DFT results

At the rev-vdW-DF2 level, HgI [I4/mmm, No. 139] (biaxial ε_∥ = -3%, (001) plane) shows a calculated band gap of 0.8 eV. Measurements on HgI (I4/mmm) find a band gap of 2.37 eV (at 300 K, by optical absorption, on a single crystal).
According to r2SCAN, Co9ZnGa2 [P4/mmm, No. 123] (biaxial ε_∥ = -3%, (001) plane) has a calculated band gap of 0.0 eV.
At the HSE06 level, Hg2Cd5S4Se3 [R3m, No. 160] shows a calculated band gap of 0.9 eV.
At the PBEsol level, CdBe7S5Se3 [P3m1, No. 156] shows a calculated band gap of 1.7 eV.
According to HSE06, SrCuCrS3 [P21/m] (spins up-down-up-down) has a calculated band gap of 1.7 eV.
At the HSE06 level, HfWTi2Si4 [Pmm2, No. 25] (9 GPa) shows a calculated band gap of 0.0 eV.
According to PBEsol, Y4CuAg2In [R-3m, No. 166] has a calculated band gap of 0.0 eV.
According to HSE06, MnBiO4 [I41/amd, No. 141] (up-down-up-down spin configuration) has a calculated band gap of 1.6 eV.
According to revPBE0, Rb2KNb3O9 [P3m1, No. 156] (3 GPa) has a calculated band gap of 4.7 eV.
According to PBEsol+DMFT, YCu2O4 [I41/a, No. 88] ((001) in-plane biaxial strain of +3%, no out-of-plane cell relaxation) has a calculated band gap of 0.0 eV.
According to r2SCAN, Mn3Pt [P-4m2] has a calculated band gap of 0.0 eV. As measured, Mn3Pt (cubic L1_2, Pm-3m) has a band gap of 0 eV (metallic, no gap).
At the PBEsol level, Zr5CdPb3 [P63/mcm, No. 193] (biaxial ε_∥ = +1%, (0001) plane) shows a calculated band gap of 0.0 eV.